Simulation summary

Task: estimate the r2SCAN+rVV10 result for the (110) facet of LaEuMg$_{4}$ in #216.
Answer: workfunction 3.4 eV

Task: estimate the HSE06 result for barium indate (Ba$_{2}$In$_{2}$O$_{5}$) in #55.
Answer: net spin moment 0.0 μB/atom

Q: What does r2SCAN give for Mn$_{2}$FeCo in #216?
A: The mass density is 7.39 g/cc, the energy relative to competing phases is 207 meV per atom, the E$_{coh}$ is 3.93 eV per atom and the DOS at E$_{F}$ is 0.87 per eV per atom.

Task: estimate the r2SCAN result for a dilute Ni solute in β-Ta in P42/mnm.
Answer: solution energy of Ni on the Ta site -0.31 eV, ΔH$_{sol}$(Ni on Ta site) at saturation 0.43 eV and Ni_Ta defect relaxation volume ΔV$_{rel}$ -9.0 Å³

Measurements on GeSe (Pnma) find a cohesive energy of 642 kJ/mol (heats of formation). Measurements on GeSe (orthorhombic, Pnma) find a density of 5.6 g/cm³ (298 K).
Q: What does r2SCAN+rVV10 give for germanium selenide (GeSe) in #63?
A: The mass density is 4.80 g/cc, the energy relative to competing phases is 30 meV per atom, the E$_{coh}$ is 3.59 eV per atom and the DOS at E$_{F}$ is 0.07 per eV per atom.

Q: What does r2SCAN give for ScB$_{3}$O$_{6}$ in #72?
A: The mass density is 3.24 g/cc, the energy relative to competing phases is 65 meV per atom and the E$_{coh}$ is 6.78 eV per atom.

Q: What does r2SCAN+rVV10 give for lutetium(III) telluride (Lu$_{2}$Te$_{3}$) in #70?
A: The shear modulus G is 27 GPa and the tensile modulus is 66 GPa.

Q: What does r2SCAN+rVV10 give for the (10-10) facet of wurtzite beryllium selenide?
A: The depth of the conduction band minimum below the vacuum level in semilocal DFT is 2.47 eV and the ionization potential (semilocal DFT) is 6.11 eV.

Q: What does r2SCAN give for Li$_{3}$In(PO$_{4}$)$_{2}$ in #12?
A: The heat of formation is -2.4 eV per atom.

Q: What does r2SCAN give for CaRh$_{3}$P$_{2}$ in #12?
A: The compression modulus is 167 GPa.

When Bi2O2(TeO3) (Aem2) is measured, the volume is 16.48 Å³/atom (diffraction).
Q: What does HSE06 give for Bi$_{2}$O$_{2}$(TeO$_{3}$) in #39?
A: The volume per atom is 17 Å³ per atom.

Task: estimate the r2SCAN result for K$_{3}$Tb(PO$_{4}$)$_{2}$ in #11 (remark: 4f levels left out).
Answer: calculated energy gap 5.9 eV

Q: What does r2SCAN give for LaIrIn4 in Cmcm?
A: The equilibrium crystal shape (ECS) elongation is 1, the flatness of the equilibrium crystal shape is 1.028, the fractional area of the dominant set of symmetry-equivalent faces on the Wulff polyhedron is 28 %, the mean surface energy of the equilibrium morphology is 0.99 J/m^2, the E$_{form}$ (5 nm NP) is -0.391 eV per atom and the equilibrium crystal shape (ECS) sphericity Ψ is 0.96.

Q: What does the study of doping limits (r2SCAN, against HSE06's band edges) give for Sr6P3N in R-3?
A: The n-type doping limit below the CBM is -0.79 eV and the Fermi-level limit for hole doping, measured upward from the top of the valence band is 0.82 eV.

Q: What does rev-vdW-DF2 give for Ga$_{8}$TiGe$_{3}$Br$_{32}$ in #12?
A: The mass density is 4.00 g/cc and the energy relative to competing phases is 30 meV per atom.

Q: What does derived from HSE06, and from the study of doping limits (r2SCAN, against HSE06's band edges) give for chalcopyrite copper gallium diselenide?
A: The energy span from the hole-doping limit to the electron-doping limit is 1.23 eV.

Q: What does HSE06 give for CuAl$_{3}$P$_{2}$Se$_{2}$ in #115?
A: The calculated energy gap is 1.9 eV.

Q: What does the study of a defect (r2SCAN, against HSE06's band edges, with one trapped carrier's self-interaction removed) give for Mg$_\text{i}$ in bismuth niobate (BiNbO$_{4}$) in #2?
A: The formation energy of the defect with the Fermi level at mid-gap, under growth conditions that favour it is 1.32 eV and the ΔE$_{f}$ of the interstitial (E$_{F}$ at mid-gap, μ of the pure element) is -2.49 eV.

Task: estimate the r2SCAN+rVV10 result for brownmillerite Sr2In2O5 in Ima2 (remark: or more).
Answer: maximum eigenvalue of the hole effective-mass tensor 50 m_0

Measurements on Cr3Si (A15, Pm-3n) find a density of 6.52 g/cm³ (pycnometric).
Task: estimate the r2SCAN result for A15 trichromium silicide (no spin).
Answer: mass density 6.80 g/cc, E$_{coh}$ 3.94 eV per atom and DOS at E$_{F}$ 0.643 per eV per atom

Q: What does r2SCAN give for Ag24Sb7NS32 in Cm?
A: The net spin moment is 0.0 μB/atom.

Q: What does r2SCAN, of the electrons alone, at long wavelengths give for NaBa4B3N6 in Im-3m?
A: The refraction index is 2.010 and the birefringence Δn is 0.000.

Measurements on VF3 (R-3c) find a volume of 12.95 Å³/atom (diffraction).
Task: estimate the r2SCAN+rVV10 result for vanadium(III) fluoride (VF$_{3}$) in #167.
Answer: volume per atom 12 Å³ per atom

Task: estimate the r2SCAN+U result for triclinic AgMnF6 in P-1.
Answer: equilibrium crystal shape (ECS) elongation 1.19, flatness of the equilibrium crystal shape 1.51, fractional area of the dominant set of symmetry-equivalent faces on the Wulff polyhedron 44 %, mean surface energy of the equilibrium morphology 0.26 J/m^2, E$_{form}$ (5 nm NP) -2.047 eV per atom and equilibrium crystal shape (ECS) sphericity Ψ 0.791